Computed values

We ran PBEsol on akimotoite (MgSiO3) [R-3] (-3% uniaxial strain along [1-100]) and found that its CBM effective mass is 0.40 m_e.
We ran r2SCAN+D3(BJ) on monoclinic C3H3ClN2O3 [P21/m] and found that its CBM effective mass is 4.16 m_e.
When chalcopyrite CuGaTe2 [I-42d] is calculated with GLLB-SC, the CBM effective mass is 0.07 m_e.
When rhombohedral Rb3KIn4As4H4 [R3m] is calculated with r2SCAN, the CBM effective mass is 0.10 m_e.
When monoclinic Ni2Ti3O8 [C2/m] is calculated with r2SCAN (remark: doubtful), the CBM effective mass is 1.17 m_e.
We ran HSE06 on α-cristobalite GeO2 [P41212] and found that its CBM effective mass is 0.45 m_e.
We ran TASK on orthorhombic BaCO3 [Pmmn] and found that its CBM effective mass is 1.94 m_e.
When NaScW2O8 [P-3m1] is calculated with r2SCAN, the CBM effective mass is 1.16 m_e.
When trigonal HfSnPtS6 [P3m1] is calculated with LDA, the CBM effective mass is 0.49 m_e.
We ran LDA on triclinic C56H62Ge2 [P-1] and found that its CBM effective mass is 2.06 m_e.
When cubic Cs2SiH6 [Fm-3m] (+1% uniaxial strain along [001]) is calculated with PBEsol, the CBM effective mass is 0.42 m_e.
When 3R-MoSe2 [R3m] (+2% uniaxial strain along [0001], other dimensions held) is calculated with rev-vdW-DF2, the CBM effective mass is 0.61 m_e. Measurements on MoSe2 (P63/mmc) find an electron mass of 0.8 m_e (monolayer).
We ran HSE06+D3(BJ) on triclinic C10H8Br2Cl2P2Pt [P-1] (remark: doubtful) and found that its CBM effective mass is 1.03 m_e.
We ran r2SCAN on monoclinic MgBeMn2Te4 [Cm] (+4.5% uniaxial strain along [010], other dimensions held) and found that its CBM effective mass is 2.35 m_e.
We ran PBEsol on trigonal CaRhO6Br [P312] (on the lattice of SrRhO6Br) (remark: doubtful: two programs disagree under PBEsol) and found that its CBM effective mass is 1.75 m_e.
When PbMn2Cl6 [P-31m] (+2% uniaxial strain along [0001]) is calculated with PBEsol, the CBM effective mass is 1.16 m_e.
We ran r2SCAN on tetragonal Ba4CdO5 [I4/m] (on the lattice of Ba4SrO5) and found that its CBM effective mass is 0.41 m_e.
When trigonal Ca2CdO3 [P-3m1] (on the lattice of Ca2MgO3) is calculated with r2SCAN, the CBM effective mass is 0.44 m_e.
We ran PBEsol on orthorhombic Sc2S2Te [Immm] (+3% biaxial strain in the (001) plane) and found that its CBM effective mass is 0.51 m_e.
We ran BLYP on Mg2SiO4 [P-3m1] and found that its CBM effective mass is 0.41 m_e.
We ran PBEsol on tetragonal K2ZnCl2Br2 [I4/mmm] and found that its CBM effective mass is 0.46 m_e.
We ran r2SCAN on rhombohedral SrCa2Sc4O9 [R32] (remark: doubtful) and found that its CBM effective mass is 1.32 m_e.
When trigonal InGaN2 [P-3m1] (on the lattice of InAlN2) is calculated with PBEsol, the CBM effective mass is 0.10 m_e.
We ran TASK on triclinic Cd2SiGeP3Sb [P1] and found that its CBM effective mass is 0.24 m_e.
We ran LDA on CaOF [C2/m] and found that its CBM effective mass is 1.33 m_e.
We ran r2SCAN+rVV10 on rhombohedral Bi2In2Se3Te3 [R3m] and found that its CBM effective mass is 0.26 m_e.
When tetragonal InAl4PSb4 [I-4] (at 1 GPa) is calculated with BLYP+D3, the CBM effective mass is 0.08 m_e.
We ran HSE06 on r-BN [R3m] (at 3 GPa) and found that its CBM effective mass is 0.45 m_e.
We ran rSCAN on trigonal Pb2NiF6 [P-3m1] and found that its CBM effective mass is 1.60 m_e.
We ran HSE12s on C9H6FNO3S [P-1] and found that its CBM effective mass is 3.20 m_e.
When HP1-SiS2 is calculated with GLLB-SC, the CBM effective mass is 0.70 m_e.
When Bi2S3 [P31c] is calculated with r2SCAN, the CBM effective mass is 0.25 m_e. Experimentally, Bi2S3 (Pnma) has an electron mass of 0.76 m_e (polycrystal, 3.4e+19 carriers per cm³, 295 K).